Within r²SCAN, Y2Sc2O [P4/mmm] (at a pressure of 8 GPa) is found to have a V/N of 19.9 Å³ per atom.
NbWRuCu5 [Pmm2] was studied in SG4, where its V/N equals 13.1 Å³ per atom.
HT-TiPtGe was studied in HSE, where its V/N equals 15.4 Å³ per atom.
Cs2Na2Mg4Sb3As [I4mm] was studied in SCAN, where its V/N equals 33.1 Å³ per atom.
In experiments on unstrained SnNb2O6 (C2/c), the volume is 12.87 Å³/atom (diffraction). foordite (SnNb2O6) (ε_biax = +1.5% in the (001) plane) was studied in PET-MAD-S 1.6 (machine-learned potential), where its V/N equals 13.3 Å³ per atom.
Experiment gives C10H8N2S (P-1) at ambient pressure a volume of 10.49 Å³/atom (120 K, diffraction). Within r²SCAN+D3(BJ), C10H8N2S [P-1] (at a pressure of 3 GPa) is found to have a V/N of 8.7 Å³ per atom.
Within PET-OMat-S (machine-learned potential), W2MnPtNi2 [P4mm] (remark: not the ground state) is found to have a V/N of 13.5 Å³ per atom.
WAu3 [Pmmn] was studied in BLYP, where its V/N equals 18.2 Å³ per atom.
Sr2Ni3ZnGe4 [P-4m2] was studied in HSE, where its V/N equals 17.8 Å³ per atom.
BaSc2Al2O7 [P63/m] (at a pressure of 4.5 GPa) was studied in r²SCAN, where its V/N equals 13.1 Å³ per atom.
Within BEEF-vdW, Sc4Sb2AsP [P-3m1] is found to have a V/N of 22.7 Å³ per atom.
La2TiN2Se2 [I4/mmm] was studied in GGA-PBEsol, where its V/N equals 18.2 Å³ per atom.
Cr3Se4 [P-1] (+3% biaxial strain in the (001) plane) was studied in PET-OMat-S (machine-learned potential) (remark: doubtful), where its V/N equals 20.8 Å³ per atom.
In the lab, unstrained In2Ge2O7 (C2/m) shows a volume of 12.54 Å³/atom (diffraction). thortveitite-type In2Ge2O7 [C2/m] (-1.2% biaxial strain in the (100) plane) was studied in MACE-MPA-0 (machine-learned potential), where its V/N equals 13.3 Å³ per atom.
Within SevenNet-l3i5 (machine-learned potential), Ni2Cu3 [Immm] is found to have a V/N of 11.2 Å³ per atom.
Within GGA-PBEsol, K2PdHg2Cl8 [C2/m] (-1.5% biaxial strain in the (100) plane) is found to have a V/N of 25.7 Å³ per atom.